Simulation summary

At the r²SCAN level, Cd5Hg2SeTe6 in Imm2, #44 (+3% (001) biaxial strain) shows an a-axis length of 4.743 Å, a cell parameter along the b axis of 33.15 Å, a c of 6.209 Å, a mass density of 6.149 g/cm3, a ⟨d_NN⟩ of 2.805 Å and a shortest bond length from Te to its first coordination sphere of 2.844 Å.

In experiments on unstrained FeGe2 (tetragonal, I4/mcm), the density is 7.7 g/cm³. According to GGA-PBEsol, FeGe2 in Fmmm (-1% biaxial strain in the (110) plane) has an a-axis length of 4.834 Å, a cell parameter along the b axis of 8.278 Å, a c of 8.165 Å, a mass density of 8.177 g/cm3, a ⟨d_NN⟩ of 2.476 Å and a shortest bond length from Fe to its first coordination sphere of 2.417 Å.

At the GGA-PBE level, AgCuCl2 in R3m, #160 shows an a-axis length of 3.932 Å, a c of 20.74 Å, a mass density of 4.347 g/cm3, a ⟨d_NN⟩ of 2.390 Å, a shortest bond length from Ag to its first coordination sphere of 2.553 Å and a longest Ag–neighbour distance in the first coordination sphere of 2.623 Å.

At the PBE+D3(BJ) level, Ag2ZnSiSe4 in P-3m1 shows an a-axis length of 3.638 Å, a c of 15.55 Å, a mass density of 5.825 g/cm3 and a ⟨d_NN⟩ of 2.480 Å.

At the GGA-PBE level, Ti2CN in R-3m, #166 shows an a-axis length of 3.032 Å, a c of 14.89 Å, a mass density of 5.116 g/cm3, a ⟨d_NN⟩ of 2.143 Å, a shortest bond length from Ti to its first coordination sphere of 2.140 Å and a longest Ti–neighbour distance in the first coordination sphere of 2.152 Å.

Experimentally, Al (Fm-3m) at ambient pressure has a density of 2.7 g/cm³ (cast). According to r²SCAN, hcp Al in P63/mmc, #194 (under 4.5 GPa) has an a-axis length of 2.778 Å, a c of 4.561 Å, a mass density of 2.939 g/cm3, a ⟨d_NN⟩ of 2.778 Å and an average of the 12 shortest interatomic distances from the Al site of 2.783 Å.

According to PBE+U, CaGd2Au7Si4 in Pnnm, #58 has an a-axis length of 9.348 Å, a cell parameter along the b axis of 13.39 Å and a c of 4.340 Å.

At the GGA-PBE level, Pb6TeS2Se3 in Cm, #8 shows an a-axis length of 17.26 Å, a cell parameter along the b axis of 4.295 Å, a c of 10.74 Å, a mass density of 7.459 g/cm3, a ⟨d_NN⟩ of 2.944 Å and a conventional unit-cell parameter β of 110.8 degrees.

According to PBE+U, Ca2FeNiO5 in Ima2 has an a-axis length of 14.85 Å, a cell parameter along the b axis of 5.666 Å and a c of 5.315 Å.

At the GGA-PBE level, FeNi3B3 in Cc, #9 (+0.8% (001) biaxial strain) shows an a-axis length of 6.424 Å, a cell parameter along the b axis of 4.955 Å, a c of 7.742 Å, a mass density of 7.283 g/cm3, a ⟨d_NN⟩ of 1.985 Å and a shortest bond length from Fe to its first coordination sphere of 2.034 Å.

Experiment gives Rb3Au3Sb2 (R-3m) a = 6.443, c = 21.69 Å (cell listed by Materials Cloud). At the GGA-PBE level, Rb3Au3Sb2 in R-3m, #166 shows an a-axis length of 6.662 Å, a c of 21.98 Å, a mass density of 6.432 g/cm3, a ⟨d_NN⟩ of 3.094 Å, a shortest bond length from Sb to its first coordination sphere of 2.685 Å and a longest Sb–neighbour distance in the first coordination sphere of 2.685 Å.

At the GGA-PBE level, Pb4SnS4Se in R3m, #160 shows an a-axis length of 4.255 Å, a c of 52.13 Å, a mass density of 7.038 g/cm3, a ⟨d_NN⟩ of 2.992 Å, a shortest bond length from Se to its first coordination sphere of 3.077 Å and a longest Se–neighbour distance in the first coordination sphere of 3.087 Å.

In experiments on Sn2F3I (Cmcm), a = 4.371, b = 13.502, c = 9.34 Å (diffraction, on the paper's own axes). According to GGA-PBEsol, Sn2F3I in Cmcm, #63 has an a-axis length of 4.268 Å, a cell parameter along the b axis of 13.52 Å, a c of 9.039 Å, a mass density of 5.364 g/cm3, a ⟨d_NN⟩ of 2.393 Å and a shortest bond length from I to its first coordination sphere of 3.488 Å.

According to GGA-PBEsol, BaSb2 in P21/m (+2.4% uniaxial strain along [001]) has an a-axis length of 5.132 Å, a cell parameter along the b axis of 4.382 Å, a c of 9.370 Å, a mass density of 6.132 g/cm3, a ⟨d_NN⟩ of 3.116 Å and a shortest bond length from Sb to its first coordination sphere of 2.909 Å.

At the GGA-PBEsol level, ordered AlAs0.2Sb0.8 in R3m, #160 shows an a-axis length of 4.295 Å, a c of 52.61 Å, a mass density of 4.130 g/cm3, a ⟨d_NN⟩ of 2.604 Å, a shortest bond length from Al to its first coordination sphere of 2.470 Å and a longest Al–neighbour distance in the first coordination sphere of 2.669 Å.

At the r²SCAN level, K4ZnPAs in R3m shows an a-axis length of 5.683 Å, a c of 26.48 Å, a mass density of 2.204 g/cm3 and a ⟨d_NN⟩ of 2.862 Å.